With HSE06, we obtain for a (11-20) slab of AlCNSi (space group P3m1) (film thickness 9.3 Å) a VBM depth below vacuum of 5.81 eV.
Measurements on KMnCl3 (α, Pnma) find an ordered moment of 4.6 μB (for Mn). Calculations on potassium manganese chloride (KMnCl₃) (space group I4/mcm) with PBEsol0 yield a computed largest E_g near the Fermi energy of 5.969 eV, a computed energy gap between occupied and unoccupied states of 5.969 eV and a largest on-site spin moment of 4.529 μ_B.
With WC, we obtain for a Se-on-Sb substitution (next to 4 Al) in gallium aluminum antimonide (GaAl₃Sb₄) (space group Amm2) (1/16 substitution) (remark: doubtful: it includes the strain energy of another functional's geometry) a substitution energy of -0.16 eV.
With HSE06, we obtain for a neutral vacant Zn site (site 4 of 4) in cadmium zinc sulfide (Cd₃Zn₄S₇) (space group Cm) (28-atom supercell, elemental reference states) (remark: doubtful: it includes the strain energy of another functional's geometry) a defect formation energy of 5.51 eV.
Calculations on a Fe-on-Ni substitution (next to 6 Au and 6 Ni) in intermetallic Ni₇Au₂ (space group P-31m) (1/21 substitution) with PBEsol yield a substitution energy of -0.10 eV.
With PBEsol, we obtain for Nb substituting for Ta (site 1 of 2) in Ta3AlB8 (space group P6/mmm) (1 in 12) a mean density of states in a window of roughly ±0.4 eV centred on E_F of 0.245 states/eV per atom.
Calculations on a neutral vacant Ag site (site 2 of 2) in intermetallic VPd₁₂Ag₃ (space group P4/mmm) (32-atom simulation cell) with PBEsol yield a mean density of states in a window of roughly ±0.4 eV centred on E_F of 1.034 states/eV per atom.
With MACE-MPA-0 (machine-learned potential), we obtain for O₄Rb₄Si (space group P-1) a formation energy per atom of -2.06 eV/atom.
When Ca2SnO4 (Pbam) is measured, the band gap is 5.05 eV. With WC, we obtain for Ca2SnO4 (space group Pbam) a computed largest E_g near the Fermi energy of 2.878 eV and a computed energy gap between occupied and unoccupied states of 2.878 eV.
Calculations on Ta substituting for Y (next to 10 Ga and 3 Ni) in Y2RuNiGa4 (space group Amm2) (1 in 8) with PBEsol yield a mean density of states in a window of roughly ±0.4 eV centred on E_F of 0.596 states/eV per atom.
With r2SCAN, we obtain for a Ga-on-Si substitution (12-fold site) in C49-Si₂Ti (1/36 substitution) a unit cell dimension a of 3.533 Å, a length of lattice vector b of 13.51 Å, a c-axis length of 3.571 Å, an average distance from the dopant site to its 12 nearest neighbors of 2.774 Å and a lattice volume change on a per-atom basis of 0.318 %.
Calculations on Sr2MgIr4Sn3 (space group P-4m2) with r2SCAN yield a mean density of states in a window of roughly ±0.4 eV centred on E_F of 0.391 states/eV per atom.
Calculations on a (110) slab of intermetallic MgYNiCu (space group F-43m) (film thickness 6.9 Å) with HISS+SOC yield a computed energy band gap of 0.00 eV.
With MS2, we obtain for a (100) slab of SbSeTe (space group C2/m) (film thickness 6.3 Å) a work function of 5.35 eV.
As measured, undoped ZnTa2O6 (Pbcn) has a band gap of 4.36 eV. Calculations on Ge substituting for Ta in ZnTa2O6 (space group P42/mnm) (1 in 8) with rVV10 yield a computed largest E_g near the Fermi energy of 2.854 eV and a computed energy gap between occupied and unoccupied states of 0.000 eV.
When bulk LiMgN (alloy, Fm-3m) is measured, the band gap is 3.2 eV (photoacoustic spectroscopy). Calculations on the (110) surface of LiMgN (space group F-43m) (7.0 Å film) with TASK yield a computed smallest valence-to-conduction band gap at the same k-point of 2.731 eV.